Computed values

Within PBE0, cubic perovskite KSnI3 (Pm-3m, #221) is found to have a calculated energy band gap of 1.15 eV.
CuAl2-type In2Cu was studied in revPBE, where its calculated energy band gap equals 0.00 eV.
Within PBEsol, TaNbCN (R3m, #160) (+2% biaxial strain in the (0001) plane) is found to have an ε_zz (z normal to the (0001) plane) of -1.589 %.
Within SevenNet-0 (machine-learned potential), rubidium lithium copper sulfide (RbLi2CuS2) (P-6m2, #187) is found to have a mean atomic volume of 21.2 Å³ per atom.
Within PBEsol, Ir4Ni2Ge3 (Amm2) is found to have a mean atomic volume of 13.4 Å³ per atom.
Within WC, rocksalt LaTe (+1.5% biaxial strain in the (110) plane) is found to have a density of states within about 0.2 eV of the Fermi energy of 0.676 states/eV per atom, an average v_F of 6.698 10⁵ m/s, a strain energy E_s of 4.525 meV/atom and a half-trace of the in-plane stress tensor (compression negative) of 1.383 GPa.
Within rSCAN, magnesium yttrium oxide (MgY2O4) (I4/mmm, #139) is found to have a CBM effective mass of 0.52 mₑ.
Within PBE0, sodium scandium telluride (NaScTe2) (I4/mcm, #140) (at 1 GPa) is found to have a calculated energy band gap of 2.21 eV. Experiment gives NaScTe2 (R-3m) at ambient pressure a band gap of 1.2 eV (powder, optical absorption).
barium zirconium titanium oxide (Ba2ZrTiO6) (Fm-3m, #225) was studied in PBEsol, where its formation energy per atom equals -3.43 eV per atom.
Within PBE, K3SbTe4 (R3c, #161) is found to have a calculated energy band gap of 0.40 eV.
HfZrSi2O8 (I-4m2) (+4.5% biaxial strain in the (001) plane) was studied in PBEsol, where its half-trace of the in-plane stress tensor (compression negative) equals 13.45 GPa.
SnGeSb4Se8 (Cm, #8) (+0.5% uniaxial strain along [100]) was studied in PBE, where its calculated smallest valence-to-conduction band gap at the same k-point equals 0.259 eV.
intermetallic Mg7Sn (P-6m2, #187) was studied in PBE, where its calculated energy band gap equals 0.00 eV.
BaSi2 (P6/mmm) (+0.5% uniaxial strain along [1-100]) was studied in PBEsol, where its density of states within about 0.2 eV of the Fermi energy equals 0.570 states/eV per atom, its strain energy E_s equals 0.085 meV/atom and its uniaxial stress σ (positive in tension) equals 0.130 GPa.
Within PBEsol, Ti5Cr2N7 (C2/m) (C2/m order with 38% unlike pairs) is found to have a density of states within about 0.4 eV of the Fermi energy of 0.437 states/eV per atom, a spin polarization ratio near the Fermi energy of -9.14 % and a largest local magnetic moment (spin contribution) of 1.741 μB.
B3As2Sb (P3m1, #156) (-1.6% uniaxial strain along [0001]) was studied in HSE06@PBE, where its calculated energy band gap equals 1.34 eV.
SnPbSeTe (P21/m, #11) (-2.4% biaxial strain in the (100) plane) was studied in LDA, where its mean atomic volume equals 27.8 Å³ per atom.
tungsten molybdenum oxide (WMoO6) (P21/m, #11) (+3% uniaxial strain along [001]) was studied in PBE, where its calculated energy band gap equals 0.16 eV.
thallium bismuth sulfide (TlBiS2) (R-3m, #166) (-3.6% uniaxial strain along [11-20]) was studied in r2SCAN, where its mean atomic volume equals 26.9 Å³ per atom. As measured, unstrained TlBiS2 (R-3m) has a volume of 26.59 Å³/atom (295 K, diffraction).
Within PBEsol, Ti3B2Si (P63/mmc) is found to have a mean atomic volume of 12.8 Å³ per atom.
Within GFN1-xTB (tight binding), SbB5N6 (R32, #155) is found to have a mean atomic volume of 10.2 Å³ per atom.
Within optB88-vdW, a 2D slab of SnPtS2Se2 (+1.6% biaxial strain in its plane) is found to have a conduction band minimum below the vacuum level of 5.03 eV.
lead zirconium tin oxide (Pb2ZrSnO6) (P4mm, #99) (-3.6% uniaxial strain along [001]) was studied in PET-OMAD-S (machine-learned potential), where its mean atomic volume equals 13.8 Å³ per atom.
TeO3 (R-3c) (-4.5% biaxial strain in the (0001) plane, other dimensions held) was studied in PBEsol, where its mean NN distance equals 1.915 Å, its shortest Te nearest-neighbour distance equals 1.915 Å and its longest Te bond length in the first coordination shell equals 1.915 Å.
Within LDA, MnPSe3 (C2/m, #12) (on the lattice of MnPTe3) is found to have a net magnetic moment μ of 0.00 Bohr magnetons per atom.
cesium thallium vanadium phosphide (Cs4TlVP4) (I222, #23) was studied in SevenNet-0 (machine-learned potential), where its formation energy per atom equals -0.36 eV per atom.
rhombohedral Bi was studied in r2SCAN (remark: doubtful: it includes the strain energy of another functional's geometry), where its energy relative to the Pm-3m phase equals -77.60 meV/atom.
Within PBE, YGaO3 (R32) (remark: doubtful: it includes the strain energy of another functional's geometry) is found to have a formation energy per atom of -2.55 eV per atom.
Within PBE, Ruddlesden-Popper Ba2PbO4 (I4/mmm, #139) is found to have an elastic stiffness constant C33 of 169.5 GPa, an elastic stiffness constant C44 of 37.05 GPa, an isotropic Poisson ratio (VRH) of 0.285, a v_L (polycrystal) of 4.501 km/s, a shear sound speed (polycrystalline) of 2.470 km/s and an elastic-constant Debye temperature T_D of 310.0 K.
Within PBE+D3(BJ), indium gallium aluminum antimonide (InGaAl2Sb4) (P-4m2, #115) (-1% uniaxial strain along [110]) is found to have a calculated energy band gap of 0.29 eV.
cobalt aluminum oxide (CoAl2O4) (Fd-3m, #227) (+3.6% biaxial strain in the (001) plane) was studied in HSE06, where its calculated energy band gap equals 4.95 eV. When CoAl2O4 (Fd-3m) is measured, the band gap is 3.9 eV (powder, nanostructure, diffuse reflectance).
Within PET-MAD-S 1.6 (machine-learned potential), a sheet of PtSe2 (+3% biaxial strain in its plane) (remark: without LO-TO splitting) is found to have a highest Γ-point phonon frequency of 224 1/cm.